DFT results

## ZrS [P4/nmm, No. 129], under biaxial strain of -1% in the (100) plane
PET-MAD-S 1.6 (machine-learned potential) results
atomic volume: 18 Å3/atom
observed: unstrained ZrS (P4/nmm): volume 19.88 Å³/atom (diffraction)

## SnHgSe₂ [P4̄m2, No. 115]
MS2 results
formation energy per atom: -0.1 eV/atom

## LaNiInGa [Cmmm, No. 65]
revPBE results
D(E) averaged from about 0.2 eV below to about 0.2 eV above EF: 0.740 states/eV per atom

## Co4HfZrSi4 [P4/mmm], +3.6% uniaxial strain along [110]
r²SCAN results
D(E) averaged from about 0.2 eV below to about 0.2 eV above EF: 0.571 states/eV per atom
strain energy Es: 15.54 meV per atom
longitudinal stress in uniaxial tension (+) or compression (−): 9.859 GPa

## A15 Mo₃Ga
GGA-PBE results
atomic volume: 15 Å3/atom
observed: volume 15.05 Å³/atom (35 K, diffraction)

## TiSiO₄ [F4̄3m, No. 216]
GGA-PBE results
calculated lowest direct band-gap energy E_dir: 4.255 eV

## BaAu₄As₂ [R3̄m, No. 166]
GGA-PBE results
atomic volume: 23 Å3/atom

## Ga₂Al₂AsP₃ [Fmm2, No. 42], uniaxially strained by +1% along [010]
rSCAN results
directional harmonic mean hole mass ⟨1/mh*⟩⁻¹: 0.264 mₑ

## WCrO₆ [P2₁, No. 4]
r²SCAN results
formation energy per atom: -1.8 eV/atom

## MoSiC₂ [P4̄m2, No. 115]
GGA-PBE results
lowest zone-center optical phonon frequency (negative if imaginary): 200.8 cm⁻¹

## KNaFeF₄ [I4mm, No. 107], at 6 GPa
PBE0 results
calculated bandgap: 4.2 eV

## Cd7HgS8 [Cm], -2% biaxial strain in the (010) plane
CHGNet 0.3.0+D3(BJ) (machine-learned potential) results
atomic volume: 25 Å3/atom

## TaMo₃As₄ [P6̄m2, No. 187]
r2SCAN+rVV10 results
D(E) averaged from about 0.4 eV below to about 0.4 eV above EF: 0.396 states/eV per atom

## Hf3WO8 [C222]
GGA-PBEsol results
remark: without LO-TO splitting
highest optical phonon frequency at Γ: 767 cm⁻¹

## CdZnTe₂ [P3m1, No. 156]
bond-order (force field) results
lowest zone-center optical phonon frequency (negative if imaginary): 62.19 cm⁻¹

## HfTiSi₂ [Pmc2₁, No. 26], uniaxially strained by +1.2% along [100]
optB88-vdW results
calculated bandgap: 0.0 eV

## Co3NiSi8 [Cmmm], +1% biaxial strain in the (001) plane
PET-MAD-S 1.6 (machine-learned potential) results
strain energy Es: 2.236 meV per atom
average in-plane stress (σxx + σyy)/2 (tensile > 0): 2.783 GPa

## chalcopyrite MgSiAs₂
WC results
calculated bandgap: 1.2 eV
observed: band gap 1.83 eV

## PtSTe [F4̄3m, No. 216]
GGA-PBEsol results
polycrystalline Poisson's ratio ν (Hill average): 0.293
isotropic aggregate VP: 3.088 km/s
speed of sound (shear waves, polycrystal): 1.670 km/s
Debye temperature from elastic constants: 190.5 K

## Ag3Cu3Sn2 [Pmm2]
PET-OMat-S (machine-learned potential) results
atomic volume: 17 Å3/atom

## orthorhombic ZnSiN2 [Pna21], +0.8% biaxial strain in the (010) plane
r²SCAN results
longest Si–neighbour distance in the first coordination sphere: 1.755 Å
ε⊥ (normal to the (010) plane): -0.555 %

## ZrReS₂Te₂ [P6̄m2, No. 187]
PBE+D3(BJ) results
atomic volume: 22 Å3/atom

## CsSc₃Au₂Te₆ [C2/m, No. 12], uniaxially strained by +0.75% along [010]
DFT-LDA results
strain energy Es: 0.222 meV per atom
longitudinal stress in uniaxial tension (+) or compression (−): 0.349 GPa

## In₅Ga₃O₁₂ [P1, No. 1], under biaxial strain of +1% in the (001) plane
GGA-PBE results
me*: 0.14 mₑ

## Cs2AuTlI6 [P4/mmm]
GGA-PBE results
atomic volume: 45 Å3/atom

## Ca₂FeMoO₆ [P2₁/c, No. 14], under biaxial strain of +3% in the (010) plane
SCAN results
remark: doubtful
calculated lowest direct band-gap energy E_dir: 0.904 eV

## GeSn₄C₅ [R3m, No. 160]
DFT-LDA results
formation energy per atom: 1.1 eV/atom

## high cristobalite (SiO₂), uniaxially strained by +1.2% along [111]
GGA-PBE results
strain energy Es: 1.455 meV per atom
longitudinal stress in uniaxial tension (+) or compression (−): 2.452 GPa

## Zr₄HfC₂N₃ [I4/mmm, No. 139]
SevenNet-0 (machine-learned potential) results
remark: without LO-TO splitting
highest optical phonon frequency at Γ: 568 cm⁻¹

## InGaO₃ II
GGA-PBEsol results
formation energy per atom: -1.8 eV/atom

## LiHgCl3 [Pm-3m]
TPSS results
remark: doubtful: it includes the strain energy of another functional's geometry
formation energy per atom: -0.8 eV/atom

## PbSiAs2 [R3m]
PBE+D3(BJ) results
remark: doubtful
avg. Fermi velocity vF: 4.604 10⁵ m/s